Computed values

r2SCAN+U+rVV10 gives CuV₂O₆ (copper metavanadate) in No. 60 a formation energy of -2.0 eV per atom.
DFT (r2SCAN) predicts that ReO (rhenium monoxide) in No. 164 (no spin) has a ρ of 13.41 g/cc, a cohesive energy of 6.32 eV per atom and an electronic DOS g(E_F) of 0.461 per eV per atom.
DFT (r2SCAN) gives YSnGe in No. 63 a shear modulus of elasticity of 45 GPa and a Young's modulus E of 111 GPa.
DFT (r2SCAN) gives W₃FeB₃ in No. 63 a magnetization M of 0.2 μB/atom.
DFT (r2SCAN) gives ZnSiAs₂ (zinc silicon arsenide) in No. 21 a mean atomic volume of 21 Å³/atom.
DFT-PBEsol predicts that Lu₂O₂Te in No. 59 has a calculated band gap of 1.1 eV.
DFT (r2SCAN) gives Nb3O4N2 in P42/n a formation energy of -2.2 eV per atom.
DFT (r2SCAN) predicts that Cu3ScS3 in P-31m has a formation energy of -0.9 eV per atom.
DFT (r2SCAN) gives Mg₇MnGa₈Al₈O₃₂ in No. 5 (remark: the magnetic order is undecided) a magnetization M of 0.1 μB/atom.
hybrid DFT (HSE06) predicts that triphylite (lithium iron phosphate) has a magnetization M of 0.0 μB/atom. Experiment gives LiFePO4 (Pnma) a saturation moment per atom of 0.6286 μB (orthorhombic olivine, single crystal, in a saturating field, 5 K, pulsed-field magnetization).
DFT (r2SCAN) predicts that the (310) surface plane of Th₄Ir₃ in No. 220 has a surface formation energy of 1.3 J/m².
DFT-PBEsol predicts that the (061) surface plane of HfCd in No. 63 has a surface formation energy of 1.4 J/m².